{"formula": "Bi2Se3", "sg": "C2/m", "experimental value": "Bi2Se3 (R-3m): electronic permittivity = 29 (in the basal plane)", "xc": "r2SCAN meta-GGA", "ε_inf": 14.50}
{"formula": "TlLi3Cl6", "sg": "C2", "xc": "r2SCAN meta-GGA", "ε_inf": 3.35}
{"formula": "Lu2TeS2", "sg": "R-3m", "xc": "r2SCAN meta-GGA", "ε_inf": 5.95, "frequency of the lowest-lying optical mode [1/cm]": 47, "highest phonon frequency [1/cm]": 312}
{"formula": "BaSbO3", "sg": "R-3", "xc": "r2SCAN meta-GGA", "ε_inf": 5.97, "frequency of the softest optical mode at the Brillouin-zone center [1/cm]": 17, "highest phonon frequency at Γ with the non-analytical term correction [1/cm]": 606, "average polar-mode frequency ⟨ω⟩ [1/cm]": 128}
{"formula": "LiBeF3", "sg": "R-3", "xc": "r2SCAN meta-GGA", "ε_inf": 1.48}
{"formula": "V2O5", "sg": "C2", "experimental value": "V2O5 (Pmmn): electronic permittivity = 4", "xc": "r2SCAN meta-GGA", "ε_inf": 5.65, "frequency of the lowest-lying optical mode [1/cm]": 68, "highest phonon frequency at Γ with the non-analytical term correction [1/cm]": 1091, "highest principal index of refraction": 2.63, "largest principal Born effective charge of V [e]": 9.38}
{"formula": "pyrochlore Pb2Ta2O7", "sg": "Fd-3m", "xc": "HSE06 hybrid DFT", "ε_inf": 5.65, "frequency of the softest optical mode at the Brillouin-zone center [1/cm]": -121, "highest phonon frequency at Γ with the non-analytical term correction [1/cm]": 857}
{"formula": "chalcopyrite GaCuS2", "experimental value": "electronic permittivity = 6.15 (chalcopyrite)", "xc": "r2SCAN meta-GGA", "ε_inf": 7.43, "frequency of the softest optical mode at the Brillouin-zone center [1/cm]": 84, "highest phonon frequency at Γ with the non-analytical term correction [1/cm]": 389, "average polar-mode frequency ⟨ω⟩ [1/cm]": 260}
{"formula": "Ga2CdTe2Cl4", "sg": "P2/m", "xc": "r2SCAN meta-GGA", "ε_inf": 4.81}
{"formula": "IrReAs2Te2", "sg": "P21", "xc": "r2SCAN meta-GGA", "ε_inf": 21.96}
{"formula": "NaBP2O7", "sg": "P21/c", "xc": "r2SCAN meta-GGA", "ε_inf": 2.31}
{"formula": "CuC2N3", "sg": "Cmcm", "xc": "r2SCAN meta-GGA", "ε_inf": 4.40}
{"formula": "TaSmBa2O6", "sg": "R-3", "xc": "r2SCAN meta-GGA", "ε_inf": 4.31, "frequency of the softest optical mode at the Brillouin-zone center [1/cm]": 21, "highest phonon frequency at Γ with the non-analytical term correction [1/cm]": 807, "average polar-mode frequency ⟨ω⟩ [1/cm]": 118}
{"formula": "Zr2Ba3Te2S5", "sg": "I4/mmm", "xc": "r2SCAN meta-GGA", "ε_inf": 8.63}
{"formula": "BeN3Cl", "sg": "P2/c", "xc": "r2SCAN meta-GGA", "ε_inf": 2.93}
{"formula": "PbLi2O3", "sg": "C2/m", "xc": "r2SCAN meta-GGA", "ε_inf": 4.26, "frequency of the lowest-lying optical mode [1/cm]": 57, "highest phonon frequency at Γ with the non-analytical term correction [1/cm]": 589, "vibrational frequency of lithium moving in phase with its own copies [1/cm]": 290}
{"formula": "In2MgSe4", "sg": "R-3m", "xc": "r2SCAN meta-GGA", "ε_inf": 6.33}
{"formula": "TaLaBa2O6", "sg": "C2/m", "xc": "HSE06 hybrid DFT", "ε_inf": 4.08, "frequency of the softest optical mode at the Brillouin-zone center [1/cm]": 60, "highest phonon frequency at Γ with the non-analytical term correction [1/cm]": 793}
{"formula": "rock-salt PbTe", "sg": "Fm-3m", "experimental value": "electronic permittivity = 32.8", "xc": "r2SCAN meta-GGA", "ε_inf": 23.45}
{"formula": "TeSeO4", "sg": "P21", "xc": "r2SCAN meta-GGA", "ε_inf": 4.83}
{"formula": "moëloite (Pb6Sb6S17)", "xc": "r2SCAN meta-GGA", "ε_inf": 10.32, "frequency of the softest optical mode at the Brillouin-zone center [1/cm]": 19, "highest phonon frequency at Γ with the non-analytical term correction [1/cm]": 455, "average polar-mode frequency ⟨ω⟩ [1/cm]": 51}
{"formula": "anti-Ruddlesden-Popper Ca4Sb2O", "sg": "I4/mmm", "xc": "r2SCAN meta-GGA", "ε_inf": 7.69, "frequency of the softest optical mode at the Brillouin-zone center [1/cm]": 73, "highest phonon frequency at Γ with the non-analytical term correction [1/cm]": 390, "average polar-mode frequency ⟨ω⟩ [1/cm]": 90}
{"formula": "Zn2CaAs2", "sg": "P-3m1", "xc": "r2SCAN meta-GGA", "ε_inf": 10.83, "frequency of the softest optical mode at the Brillouin-zone center [1/cm]": 70, "highest phonon frequency at Γ with the non-analytical term correction [1/cm]": 249, "average polar-mode frequency ⟨ω⟩ [1/cm]": 179}
{"formula": "ordered Rb0.5Na0.5MgF3", "sg": "R3", "xc": "DFT (PBEsol)", "ε_inf": 2.11, "frequency of the softest optical mode at the Brillouin-zone center [1/cm]": 57, "highest phonon frequency at Γ with the non-analytical term correction [1/cm]": 541, "vibrational frequency of sodium moving in phase with its own copies [1/cm]": 119}